First-principles data

hexagonal Sc3In [P63/mmc] by r²SCAN -> maximum local moment m_max 0.46 μB, magnetisation μ0M 0.24 T, magnitude of the spin polarisation P at the Fermi energy 80 %, FM stabilisation energy against the most favourable competing order 12 meV per magnetic atom; vs lab value: ordered moment = 0.045 μB (for Sc, zero-field magnetization extrapolated to T = 0), saturation moment per atom = 0.045 μB (hexagonal)
Cd3In2Se6 [R3] by r²SCAN -> volume 29.6 Å³/atom
Ca4AsBr5 [Cmmm] by derived from diffusion Monte Carlo on cohesion (with LDA's fixed nodes) and from the RPA on formation and cohesion (on r²SCAN's orbitals) -> cohesive energy missed by the RPA 0.27 eV atom⁻¹
Co3Ga3Ge [R-3m] by OFR2 -> maximum local moment m_max 0.48 μB, magnetisation μ0M 0.18 T, magnitude of the spin polarisation P at the Fermi energy 9.3 %, FM stabilisation energy against the most favourable competing order 10 meV per magnetic atom
Sr4Zn3Ga [Pmm2] by r²SCAN -> shear modulus 13 GPa, elastic modulus 34 GPa
Pd [Fm-3m], no spin by r²SCAN -> B0 186 GPa; vs lab value: Pd (Fm-3m): bulk modulus = 180.8 GPa (298 K, isothermal)
Nd3Ni2Al5 [P4/mbm] by r²SCAN+rVV10 -> formation energy from the elements -0.55 eV atom⁻¹
Mn4Co5Ga [R-3m] by r²SCAN (remark: the magnetic order is undecided) -> maximum local moment m_max 3.16 μB, magnetisation μ0M 0.00 T, magnitude of the spin polarisation P at the Fermi energy 0.00 %, FM stabilisation energy against the most favourable competing order -2 meV per magnetic atom
ZrSn2O6 [P-31m] by r²SCAN -> calculated VBM–CBM gap 3.95 eV
ErCo3Ga2 (20-21) [P6/mmm] by r²SCAN -> surface energy per unit area 1.72 J m⁻²
scheelite-type YCrO4 by r²SCAN+U -> volume 11.7 Å³/atom; vs lab value: YCrO4 (I41/amd): volume = 13.17 Å³/atom (diffraction)
ScHfSi2 [P21/m] by the RPA on the volume (on r²SCAN's orbitals) -> RPA equilibrium volume 17.30 Å³/atom
BaMg2N2 [P-3m1] by HSE06 -> calculated VBM–CBM gap 1.93 eV
β-Fe2O3 by r²SCAN+U -> stabilisation of the most favourable collinear or non-collinear magnetic structure with respect to FM 126 meV per magnetic atom
PbSnO4 [Cmmm] by r²SCAN0 -> calculated minimum vertical gap between the valence and conduction bands 2.71 eV, crystallographic density Dx 8.54 g cm⁻³, decomposition energy ΔEd (compound minus competing phases) 15 meV atom⁻¹
ScP3O9 [Cc] by r²SCAN+rVV10 -> crystallographic density Dx 2.77 g cm⁻³, decomposition energy ΔEd (compound minus competing phases) 6 meV atom⁻¹, crystal binding energy relative to isolated atoms 5.81 eV atom⁻¹; vs lab value: ScP3O9 (I-43d): density = 2.48 g/cm³